First-principles data

CuBe2 [Fd-3m] by r2SCAN+rVV10 -> net moment 0.00 μB/atom
cubic SrTiO3, (110) face by r2SCAN meta-GGA -> surface energy 1.22 J/m2
Be2SnGeP4 [I-4, #82], (001) face by r2SCAN meta-GGA (remark: may be polar) -> surface energy 1.15 J/m2
Ba4SrLa3Zn3TaO15 [P63mc, #186] by r2SCAN meta-GGA -> energy of formation -2.95 eV/atom
HfTi3 [P63/mmc, #194] by r2SCAN meta-GGA -> net moment 0.00 μB/atom
chalcopyrite ZnGeAs2 by r2SCANh -> volume 22.4 Å³/atom; vs measured: volume = 22.40 Å³/atom (diffraction)
MnGeAs2 [I-42d] by r2SCAN+rVV10 -> volume 23.1 Å³/atom
W23Si44Bi8As2 [C2/m, #12] by r2SCAN meta-GGA -> volume 16.0 Å³/atom
Cd2Se3S [P21, #4], temperature: 300 by r2SCAN+rVV10 -> lattice thermal conductivity in its best direction at 300 K by the Boltzmann equation in r2SCAN 1.72 W/(m K), mean lattice thermal conductivity with one isotope of each element at 300 K by the Boltzmann equation in r2SCAN 1.65 W/(m K), share of the heat-carrying phonons' scattering that is by four-phonon collisions at 300 K by the Boltzmann equation in r2SCAN 12.4 %, free path beyond which half of the heat is carried at 300 K by the Boltzmann equation in r2SCAN 28.0 nm, lattice thermal conductivity along a at 300 K by the Boltzmann equation in r2SCAN 1.66 W/(m K), lattice thermal conductivity along b at 300 K by the Boltzmann equation in r2SCAN 1.63 W/(m K)
TiO(NO3)2 [P21/m, #11] by HSE06 hybrid DFT -> calculated least direct gap 4.18 eV
BiAl3S3 [R3m, #160] by HSE06 hybrid DFT -> calculated band gap 1.69 eV
Cu2AgSnP7 [P-1, #2] by strained cells' stresses (r2SCAN) -> longitudinal modulus, as AMSET was given it 133 GPa
Zn3CoS4 [I-42m] by r2SCAN meta-GGA -> shear modulus 35 GPa, Young's modulus 92 GPa
CaMg3Te4 [P-43m, #215], temperature: 300 by Boltzmann equation in PET-MAD, on a structure that the potential relaxed and DFT didn't -> mean lattice thermal conductivity at 300 K by the Boltzmann equation in a learned potential 5.54 W/(m K), lattice thermal conductivity in its best direction at 300 K by the Boltzmann equation in a learned potential 5.54 W/(m K), lattice thermal conductivity in its worst direction at 300 K by the Boltzmann equation in a learned potential 5.54 W/(m K), ratio of the best direction's lattice thermal conductivity to the worst's at 300 K by the Boltzmann equation in a learned potential 1.00, mean lattice thermal conductivity with one isotope of each element at 300 K by the Boltzmann equation in a learned potential 5.68 W/(m K), mean width of the phonons, as a share of their frequency, at 300 K by the Boltzmann equation in a learned potential 1.14 %
RbBaBi [P-62m, #189] by r2SCAN meta-GGA -> energy of formation -0.84 eV/atom
Ga4Al6BiSb7As2 [P1], (102) surface by r2SCAN meta-GGA -> surface energy 0.62 J/m2